DFT results

Compound, Space group, System, Theory, Remark, Ionization potential [eV], expt.
Ag2TaNbO6 (11-20), R-3, 8.2 Å slab, PBEsol, -, 6.0, -
3R-WS2, -, "two-dimensional crystal, number of layers: 1", PBE+D3(BJ), -, 5.7, "WS2 (R3m): ionisation energy = 5.74 eV (film, 1 layer)"
PdTeSe, P3m1, "(11-20) surface, 3.9 Å film", rev-vdW-DF2, -, 4.6, -
Hf2Zr3S10, -, "selenium at the sulfur position (site 2 of 5) in a sheet, 1 of 20 replaced", PBE, -, 6.4, -
Y2CSe, -, "thin film exposing the (11-20) face, thickness: approx. 7 Å, indexing: ordered cell, substitution: Te for outermost Se", PBEsol, -, 3.7, -
Zn2PBr, R3m, "two-dimensional crystal, number of layers: 1", PBE+D3(BJ), doubtful, 4.3, -
GeZrO4 (100), Cmmm, 9.9 Å slab, HSE06@PBE, -, 8.8, -
Li2O, Fm-3m, "(110) surface, 13.1 Å film", PBEsol+D3, -, 4.9, -
InGaAlAs3 (010), Cm, 6.2 Å slab, HSE06@PBE, -, 5.5, -
ZrO2, -, "thin film exposing the (001) face, thickness ~8 Å, Ge replacing the outermost Zr atoms", HSE06@PBE, -, 8.3, -
GaSb (001), Pa-3, 3.8 Å slab, LDA, -, 5.2, GaSb (F-43m): ionisation energy = 4.8 eV (photoemission threshold)
Na2CdSnTe4 (100), I-42m, 12.3 Å slab, HSE06@PBE, -, 5.8, -
Ta2O5 (010), Cmmm, 13.0 Å slab, PBEsol, -, 5.6, -
Sn2S3Se, Pmc21, "two-dimensional crystal, 2-layer", LDA, doubtful, 6.6, -
MgSiO3 (100), C2/m, 12.6 Å slab, PBE+D4, -, 7.7, -
Mg2CaCl6, -, sheet, r2SCAN, -, 8.6, -